Calculated properties

[non-SCC DFTB (tight binding)] β-tridymite SiO2 (space group #194), (10-10) biaxial strain, ε = -1.6%: volume = 16.0 Å^3/atom [experiment: unstrained SiO2 (P63/mmc): volume = 15.23 Å³/atom (diffraction)]
[LDA] CuAl (space group Pm-3m), on the lattice of NiAl: density of states N(E) averaged over approximately EF ± 0.2 eV = 0.263 states/eV per atom, average Fermi velocity = 9.044 10⁵ m/s, C11 = 199.5 GPa, C12 = 210.9 GPa, C44 = 104.0 GPa
[MACE-MPA-0 (machine-learned potential)] Ni2Si5 (space group #123): softest optical mode frequency at q = 0 (negative if unstable) = 38.02 cm^-1
[GFN1-xTB (tight binding)] ordered Sn0.5Ge0.25Si0.25 (space group #25) (remark: without LO-TO splitting): highest phonon wavenumber at q = 0 (without LO–TO splitting) = 345 cm^-1
[rigid-ion Morse (force field)] MgZn3O4 (space group Amm2), +2.25% uniaxial strain along [001]: strain energy per atom = 2.106 meV/atom, stress along the uniaxial loading direction (positive for tension) = 2.504 GPa
[PBEsol] In3AlO6 (space group R3), +0.75% uniaxial strain along [1-100]: mean lateral strain ε_lat = -0.253 %
[HSE06@PBE] MgSn3O4 (space group #99), under an applied pressure of 0.5 GPa: theoretical minimum direct band gap = 2.429 eV
[rev-vdW-DF2] B2NP (space group #187) (remark: without LO-TO splitting): highest phonon wavenumber at q = 0 (without LO–TO splitting) = 1339 cm^-1
[r2SCAN] cadmoselite (CdSe): shear modulus (VRH average) = 14.85 GPa, E_VRH = 40.68 GPa, C11 = 72.79 GPa, C12 = 44.67 GPa, C13 = 37.61 GPa [experiment: shear modulus = 15.3 GPa, Young's modulus = 42 GPa, C11 = 74.9 GPa (single crystal, 300 K), C12 = 46.1 GPa, C13 = 39.26 GPa (single crystal, 298 K)]
[MACE-MPA-0 (machine-learned potential)] cubic perovskite CaTiO3, under an applied pressure of 4 GPa: volume = 11.5 Å^3/atom [experiment: CaTiO3 (Pnma) at ambient pressure: volume = 11.17 Å³/atom (diffraction)]
[MACE-MPA-0 (machine-learned potential)] MnCoPd3Ni3 (space group #115) (remark: not the ground state): softest optical mode frequency at q = 0 (negative if unstable) = 106.1 cm^-1
[PBE] ScPO4 (space group #82), (001) in-plane biaxial strain of +2.4%, no out-of-plane cell relaxation (remark: doubtful): electron effective mass = 8.06 m_0
[SevenNet-0 (machine-learned potential)] LiMgAlF6 (space group P-31c): softest optical mode frequency at q = 0 (negative if unstable) = 124.5 cm^-1
[PBE+D3(BJ)] TaS2 (space group #186), in the TaSe2 lattice: ⟨dNN⟩ = 2.504 Å, avg. NN distance at the S site (3 neighbors) = 2.504 Å
[PBE] Mg2AsCl (space group #156): electron effective mass = 0.19 m_0
[PBE] InS, 2D sheet (remark: without LO-TO splitting): highest phonon wavenumber at q = 0 (without LO–TO splitting) = 279 cm^-1
[HSE06] Hg3Zn3SeTe5 (space group P3m1): theoretical energy band gap = 0.53 eV
[PBE] GeSi7C8 (space group P3m1), +0.75% uniaxial strain along [0001]: theoretical energy band gap = 1.93 eV
[PET-OMat-S (machine-learned potential)] SrZrNi10 (space group #191) (remark: without LO-TO splitting): highest phonon wavenumber at q = 0 (without LO–TO splitting) = 351 cm^-1
[r2SCAN] ordered Ga0.75Al0.25As (space group #156) (remark: without LO-TO splitting): highest phonon wavenumber at q = 0 (without LO–TO splitting) = 371 cm^-1
[PBE] Na4SiO4 (space group #2), -3% [010] uniaxial strain, lateral dimensions fixed: ⟨dNN⟩ = 1.953 Å, minimum first-shell distance around Na = 2.286 Å, maximum distance from Na to its first-shell neighbors = 2.469 Å
[PBEsol] PbSn5C6 (space group #156): volumetric mass density = 7.446 g/cm^3, ⟨dNN⟩ = 2.182 Å, lattice parameter a = 3.578 Å, c-axis lattice parameter = 17.56 Å, avg. NN distance at the Sn site (4 neighbors) = 2.183 Å
[LDA] RuPt (space group #166): volume = 13.9 Å^3/atom
[WC] SnGeSiN4 (space group Cm), +1% biaxial strain in the (001) plane, other dimensions held: theoretical minimum direct band gap = 0.990 eV